Computed values

Crystal & Space group & Case & Method & Remark & Calculated band gap [eV] & experiment \\
\hline
rhombohedral LiVSe2 & R3m, rhombohedral & +1.5% biaxial strain in the (0001) plane, other dimensions held & mBJ & - & 0.41 & - \\
Tl2SeCl4Br2 & I4/mmm & - & DSH & - & 3.59 & - \\
tetragonal ordered In0.2Sc0.8N & I4/m, tetragonal & -1.5% biaxial strain in the (001) plane & PBEsol & - & 0.86 & - \\
tetragonal cadmium metaborate (CdB2O4) & I4/m, tetragonal & - & r²SCAN & - & 3.16 & - \\
orthorhombic Y3Ni4Pb4 & Immm, orthorhombic & - & PBEsol & - & 0.00 & - \\
orthorhombic MnGaAl3 & Imma, orthorhombic & -0.75% biaxial strain in the (001) plane & PBEsol & - & 0.00 & - \\
trigonal SrCa2N2 & P-3m1, trigonal & - & vdW-DF3-opt2 & - & 1.65 & - \\
NpCo2Ge2 & I4/mmm & - & HISS & - & 0.00 & - \\
rhombohedral Pb3CdSnTe5 & R3m, rhombohedral & - & HSE06 & - & 0.74 & - \\
triclinic C4H4Br2 & P-1, triclinic & on the lattice of C4H4I2 & DD-RSH-CAM & - & 5.84 & - \\
NaAu3HfTe4 & P-43m & - & HSE06 & - & 1.31 & - \\
tetragonal Mn3Fe3Co2Pd2 & P4mm, tetragonal & - & BEEF-vdW & - & 0.00 & - \\
CaSnO3 & R-3 & +0.75% shear strain between [1-100] and [11-20] & M08-SO & - & 7.43 & unstrained CaSnO3 (R-3): band gap 4.4 eV (powder, optical absorption) \\
orthorhombic Mg2HgS2Te & Cmc21, orthorhombic & - & CAM-B3LYP & - & 5.09 & - \\
AlTa2W5 & Pm & - & HSE06 & - & 0.00 & - \\
hexagonal Pt2Si3 & P63/mmc, hexagonal & +1% biaxial strain in the (10-10) plane & HSE06 & - & 0.00 & - \\
Zr2CdAl & P4/mmm & - & SOGGA & - & 0.00 & - \\
tetragonal ordered Zr0.5Ti0.5O2 & P-421m, tetragonal & +1% uniaxial strain along [001] & evGW0@r2SCAN & - & 4.31 & unstrained Zr0.5Ti0.5O2 (alloy, Pbcn): band gap 3.65 eV (diffuse reflectance at room temperature) \\
RbY2TlSe4 & P-6m2 & +2% biaxial strain in the (11-20) plane, other dimensions held & HSE06 & - & 2.59 & - \\
monoclinic Fe5Co2 & C2/m, monoclinic & +1.5% uniaxial strain along [010] & PBEsol+DMFT & - & 0.00 & - \\
tetragonal Sr2AgCuS2F2 & P-4m2, tetragonal & - & evGW0@r2SCAN & - & 2.45 & - \\
BaPbBr & R-3m & on the lattice of BaPbI & HSE06+D3(BJ) & - & 0.00 & - \\
hexagonal zinc sulfide (ZnS) & P63mc, hexagonal & +2.25% uniaxial strain along [1-100] & HSE06 & - & 3.31 & unstrained ZnS (β, F-43m): band gap 3.54 eV (300 K) \\
cubic InFeIr2 & Pm-3m, cubic & - & vdW-DF-C09 & - & 0.00 & - \\
trigonal W2Pb2S5Se3 & P3m1, trigonal & at 2 GPa & HSE06 & - & 0.00 & - \\
orthorhombic Ag9Li & Pmmm, orthorhombic & - & MGGAC & - & 0.00 & - \\
C6H16I2N2Pd & C2/c & at 3 GPa & M05 & - & 3.51 & - \\
Ca6Mg2CN & P4/mmm & at 2 GPa & HSE06 & - & 0.00 & - \\
tetragonal Li2AlBSe4 & I-4, tetragonal & - & HSE06 & - & 3.50 & - \\
rhombohedral Sn2Te3 & R-3m, rhombohedral & +1.5% biaxial strain in the (0001) plane & HSE06 & - & 0.00 & - \\
monoclinic ZnPbHg6Te8 & Pm, monoclinic & - & HSE06 & doubtful & 0.24 & - \\
Sc2SeTe2 & R-3m & +2.4% biaxial strain in the (0001) plane, other dimensions held & HSE06 & - & 1.09 & - \\